## TaB(001) surface (Fm-3m, No. 225), t_film = 18.4 Å
DFT (PBEsol) results
remark: doubtful: it includes the strain energy of another functional's geometry
surface energy per unit area: 2.5 J m⁻²

## CdNi₂O₄ (Fd-3m, No. 227)
WC results
total magnetic moment per atom: 0.3 μB per atom

## B20 MnSi
r2SCAN meta-GGA results
remark: doubtful: it includes the strain energy of another functional's geometry
formation energy from the elements: -0.3 eV atom⁻¹
lab value: formation enthalpy = -60 kJ/mol

## In, slab model of the (001) surface, approximately 7 Å thick, with Al on the outermost In sites
DFT (PBE) results
remark: doubtful
N(E) within ~0.2 eV of EF: 0.684 states/eV per atom

## LiGaS₂(110) surface (I-42d, No. 122), t_film = 10.0 Å
optB88-vdW results
calculated smallest direct gap: 2.744 eV
lab value: bulk LiGaS2 (Pna21): band gap = 3.93 eV (300 K, optical absorption)

## alpha-LiGaO₂
DFT-LDA results
unit-cell parameter a: 2.884 Å
unit-cell edge length c: 14.17 Å
lab value: a = 2.911, c = 14.47 Å (α, trigonal)

## anatase-type SnO₂(100) surface, t_film = 6.0 Å
HSE06@PBE results
E_vac − E_CBM: 4.9 eV
lab value: SnO2 (P42/mnm): electron affinity = 4.9 eV

## B3N2As (Cm), Be substituting for B (3-fold site), 1 in 18
MACE-MPA-0 (machine-learned potential) results
remark: doubtful: it relaxed to a cell whose proportions differ from the given one's by over 8%
substitution energy E_sub: 0.0 eV

## NaLi₇HfO₆ (P1, No. 1)
DFT (PBE) results
hole effective mass (harmonic mean over directions): 2.420 m0
mixing energy relative to Li₈HfO₆ and Na₈HfO₆ in the R-3 structure: 37.04 meV per atom

## LaAuGe(11-20) surface (P6₃mc, No. 186), t_film = 4.5 Å
WC results
remark: doubtful
N(E) within ~0.2 eV of EF: 0.374 states/eV per atom

## Ru2GeSi (P21), (001) surface, 4.8 Å film
PET-OMAD-S (machine-learned potential) results
surface energy per unit area: 2.3 J m⁻²

## pyrite-type MgTe₂(111) surface, t_film = 12.3 Å
revPBE+D3(BJ) results
VBM depth below vacuum: 5.5 eV

## ordered SnS₁.₅Se₀.₅ (Ima2, No. 46)
DFT (PBE) results
unit-cell parameter a: 7.618 Å
lattice constant b: 10.66 Å
unit-cell edge length c: 7.488 Å
mass per unit volume: 4.509 g/cm³
mean NN distance: 2.624 Å
mean separation ⟨d⟩ between selenium and its 3 closest neighbors: 2.722 Å

## ordered Ga₀.₄Al₀.₆P₀.₆As₀.₄ (Cm, No. 8)
PET-OMAD-S (machine-learned potential) results
lowest Γ-point phonon frequency excluding acoustic modes (imaginary reported as negative): 71.69 cm⁻¹

## FeTi₂S₄ (C2/m, No. 12)
DFT (PBE) results
N(E) within ~0.2 eV of EF: 0.640 states/eV per atom

## LaB₆(110) surface (Pm-3m, No. 221), t_film = 11.7 Å
DFT (PBEsol) results
work function Φ: 5.0 eV
lab value: work function = 2.5 eV (single crystal, (110) face)

## delafossite PdCoO2 (R-3m), neutral O vacancy, 28-atom cell, from the pure elements
DFT (PBEsol) results
remark: doubtful
formation energy E_f: 3.2 eV

## TaMoAs₂I₂ (Cm, No. 8), 2D form, number of layers: 1
rev-vdW-DF2 results
remark: doubtful
work function Φ: 3.1 eV

## ordered In₀.₅Ga₀.₅As(11-20) surface (P3m1, No. 156), t_film = 8.3 Å
DFT (PBEsol) results
mean NN distance: 2.483 Å
slab thickness between the outermost nuclei: 6.981 Å
min. internuclear distance: 2.414 Å

## hcp Ru (P63/mmc), Au substituting for Ru, 2.78% Au
DFT (PBEsol) results
N(E) within ~0.4 eV of EF: 0.795 states/eV per atom

## ordered Ba₀.₅Sr₀.₅FI(11-20) surface (R-3m, No. 166), t_film = 4.3 Å
PET-MAD-S 1.6 (machine-learned potential) results
surface energy per unit area: 0.2 J m⁻²

## TiO₂-II (Pbcn, No. 60)
GFN1-xTB (tight binding) results
calculated width of the largest electronic gap close to EF: 2.035 eV
calculated ε(lowest unoccupied) − ε(highest occupied): 2.035 eV
lab value: TiO2 (Pbcn): optical gap = 3.18 eV (nanostructure, roughly, taken as an indirect gap, at an unstated temperature, by EELS and diffuse reflectance, on a nanocrystalline powder)

## ordered Sc₀.₅Al₀.₅N (Cm, No. 8), Fe replacing Al, +1.5% equibiaxial strain in (10-10) ∥ cubic {211}, replacing 1 in every 9
DFT (PBEsol) results
net magnetic moment of the simulation cell (spin only): 5 μ_B
largest on-site spin moment: 3.573 μ_B

## Sc₂AlN₃(010) surface (Immm, No. 71), t_film = 8.9 Å
DFT (PBEsol) results
remark: doubtful: it includes the strain energy of another functional's geometry
surface energy per unit area: 1.2 J m⁻²